HSE06@PBE gives CdSb2O6 [P-31m] (on the lattice of PbSb2O6) a computed smallest direct gap of 3.122 eV.
PBEsol predicts that A-lanthanum oxide (pressurized to 8 GPa) has a computed smallest direct gap of 3.864 eV. When La2O3 (C-form, Ia-3) is measured, the optical gap is 5.6 eV (film, onset of strong absorption, UV absorption edge).
HSE06@PBE gives wurtzite zinc oxide [P6₃mc] (-1.5% (0001) biaxial strain) a computed smallest direct gap of 2.569 eV. Measurements on unstrained ZnO (P63mc) find a band gap of 3.44 eV.
PBE predicts that rock-salt lithium chloride [Fm3̄m] (-3% (110) biaxial strain) has a computed smallest direct gap of 6.521 eV. Experiment gives unstrained LiCl (Fm-3m) a band gap of 9.4 eV.